## CsCaLaCl6 (P312)
vdW-DF3-opt1 results
heat of formation: -2.52 eV atom⁻¹

## Mg2Lu3In (P-3m1)
MS-PBEl results
electronic density of states near the Fermi level (within about 0.4 eV): 0.726 states/eV per atom

## Ge5SSe3Te (R3m), at 1.5 GPa
MACE-MPA-0 (machine-learned potential) results
remark: doubtful: this method may have relaxed the cell to another structure than the given one
volume: 22.4 Å3/atom

## Sr2Pd2Ag (Immm)
r2SCAN meta-GGA results
volume: 24.4 Å3/atom

## ZrPtZn (P-62m)
HSEsol results
volume: 16.9 Å3/atom

## Cd4SnSe2Te3 (R3m)
PET-OMAD-S (machine-learned potential) results
elastic stiffness constant C44: 28.49 GPa
Poisson's ratio νH in the Hill approximation: 0.319
aggregate compressional wave velocity VP: 3.453 km/s
vt (polycrystal): 1.779 km/s
θD^el: 201.0 K

## B5N4P (I-4)
r2SCAN meta-GGA results
volume: 7.0 Å3/atom

## NaK2AlF6 (Fm-3m)
r2SCAN meta-GGA results
static dielectric constant κ: 6.1

## Hg2Zn2SeS3 (C2)
r2SCAN+D3(BJ)-ATM results
volume: 23.0 Å3/atom

## ScGa2AlO6 (C2/m)
DD-r2SCANH results
calculated minimum direct band gap: 4.509 eV

## HfFeIrAl (F-43m)
r2SCAN meta-GGA results
lowest optical-branch frequency at the BZ center (negative for an imaginary mode): 186.3 1/cm

## WMoNi2 (Pm)
GGA-PBEsol results
calculated energy band gap: 0.00 eV

## NaZnP (P-6m2)
GGA-PBEsol results
orientationally averaged effective hole mass (harmonic average): 0.257 m_e
Hill-averaged shear modulus GH: 22.99 GPa
modulus of elasticity (Hill average): 59.09 GPa
elastic stiffness constant C11: 151.3 GPa
elastic stiffness constant C12: 54.01 GPa

## Zr2TiSiO8 (Imm2)
HSE06+BSE results
binding energy Eb of the lowest-energy direct exciton: 0.573 eV
589 nm refractive index with excitonic contributions included: 2.271

## Sr4SiGeO8 (F222)
GGA-PBEsol results
remark: without LO-TO splitting
highest optical phonon frequency at Γ: 862 1/cm

## antifluorite Mg2Si, +2.4% [001] uniaxial strain
DFT-LDA results
remark: without LO-TO splitting
highest optical phonon frequency at Γ: 284 1/cm
experiment: unstrained Mg2Si (Fm-3m): highest zone-centre phonon 267 cm⁻¹ (at 300 K)

## Pd4AgAl5 (P4/mmm)
GGA-PBEsol results
lowest optical-branch frequency at the BZ center (negative for an imaginary mode): 61.53 1/cm
phonon-limited in-plane resistivity ρab at room temperature: 8.720 μΩ-cm
c-axis ρe-ph at room temperature: 10.79 μΩ-cm
electron-phonon coupling strength λ: 0.420
mean free path le of conduction electrons at room temperature: 13.22 nm

## SiSe2 (P6_3mc)
r2SCAN+rVV10 results
calculated minimum direct band gap: 1.167 eV

## NiTaO4 (F222), at the lattice parameters of FeTaO4
HSE06 hybrid DFT results
magnetization M: 0.00 Bohr magnetons per atom

## Ba2NF (R-3m), at 6 gigapascals
r2SCAN meta-GGA results
lowest optical-branch frequency at the BZ center (negative for an imaginary mode): 73.22 1/cm

## Ba2Sr2P2O (I4/mmm)
GGA-PBEsol results
volume: 27.5 Å3/atom

## AuSi (Immm)
MS-PBEl results
heat of formation: 0.06 eV atom⁻¹

## Sr9Te2Se (C2/m)
r2SCAN meta-GGA results
density ρ: 3.233 g/cc
mean NN distance: 3.491 angstrom
unit-cell edge length a: 7.722 angstrom
b lattice parameter: 13.36 angstrom
cell length c: 11.46 angstrom
lattice angle β of the conventional cell: 102.8 degrees

## NbCo2Pt (Fm-3m)
r2SCAN meta-GGA results
magnetization M: 0.90 Bohr magnetons per atom

## Ag2TiCl6 (R-3)
vdW-DF3-opt1 results
heat of formation: -1.23 eV atom⁻¹

## ScKF4 (P4/mmm)
SevenNet-0 (machine-learned potential) results
Hill-averaged shear modulus GH: 35.03 GPa
modulus of elasticity (Hill average): 90.16 GPa
elastic stiffness constant C11: 144.3 GPa
elastic stiffness constant C12: 62.52 GPa
elastic stiffness constant C13: 28.24 GPa
elastic stiffness constant C33: 118.6 GPa

## ZnPbHg2SeTe3 (Pmm2)
r2SCAN meta-GGA results
heat of formation: -0.30 eV atom⁻¹

## Fr2RbH3 (I4/mmm)
WC results
orientationally averaged effective hole mass (harmonic average): 0.625 m_e

## WZn2Ga (P4/mmm)
GGA-PBEsol results
incompressibility: 163 GPa

## La2Rh4ZnIn5 (Cmmm)
r2SCAN meta-GGA results
density ρ: 8.756 g/cc
mean NN distance: 2.776 angstrom
unit-cell edge length a: 5.804 angstrom
b lattice parameter: 10.17 angstrom
cell length c: 8.537 angstrom
average nearest-neighbor distance around Zn (CN = 8): 2.762 angstrom

## LiNO3 (R32)
DFT-LDA results
heat of formation: -1.33 eV atom⁻¹
experiment: LiNO3 (R-3c): formation enthalpy -483.1 kJ/mol (298 K)

## PdNb2S4Se2 (C2/m), -1% [010] uniaxial strain
r2SCAN+D3(BJ) results
maximum distance from Nb to its first-shell neighbors: 2.616 angstrom
average lateral strain: 0.169 %